crystal & symmetry & case & method & remark & result & observed \\
\hline
Nb2SbO7F & Cmmm, orthorhombic & +3% (001) biaxial strain & DFT-r2SCAN & - & m_h* (harmonic average over directions) 2.434 m₀; strain energy per atom 33.98 meV per atom; avg. in-plane stress (+ = tension) 14.31 GPa & - \\
Ni3Pt2Ga & Cmmm, orthorhombic & - & DFT (LDA) & - & density of states within about 0.2 eV of the Fermi energy 1.223 states/eV per atom & - \\
ordered Ca2Mg0.5Cd0.5PAs & Cm, monoclinic & -0.5% (001) biaxial strain & DFT-PBEsol & - & cell volume per atom 23.8 Å³ per atom & - \\
Au2HgSnSSe3 & Cm, monoclinic & - & DFT-PBEsol & - & cell volume per atom 25.9 Å³ per atom & - \\
KCuH3 & I4/mmm, tetragonal & - & MS1 & - & cell volume per atom 12.5 Å³ per atom & - \\
C6H18SSi2 & C2/c, monoclinic & - & HSE06+D3 & - & computed bandgap energy 5.94 eV & - \\
UWB4 & Cmmm & +3% biaxial strain in the (001) plane, other dimensions held & DFT-HSE06 & doubtful & net spin moment 0.29 μB/atom & - \\
B-Ta2O5 & C2/c & +2% biaxial strain in the (100) plane & DFT-HSE06 & - & computed smallest direct gap 4.795 eV; strain energy per atom 7.829 meV per atom; avg. in-plane stress (+ = tension) 5.372 GPa & unstrained Ta2O5 (Amm2): band gap = 4.0 eV (powder, diffuse reflectance) \\
Pt2BiN3 & P21, monoclinic & - & DFT-r2SCAN & - & density 11.46 g/cm^3; mean NN distance 1.799 Å; a-axis lattice constant 4.932 Å; unit cell dimension b 5.865 Å; lattice parameter c 6.423 Å; conventional unit-cell parameter β 90.77 ° & - \\
FeIr6Al & P4/mmm, tetragonal & all spins aligned parallel & DFT-r2SCAN & doubtful & net spin moment 0.39 μB/atom & - \\
Mg2Co2Ga3 & C2/m, monoclinic & +1% (001) biaxial strain & PET-OMat-S (machine-learned potential) & - & cell volume per atom 15.8 Å³ per atom & - \\
SrTiN2O8 & C2/c, monoclinic & -3.6% (100) biaxial strain & DFT-r2SCAN & - & cell volume per atom 11.0 Å³ per atom & - \\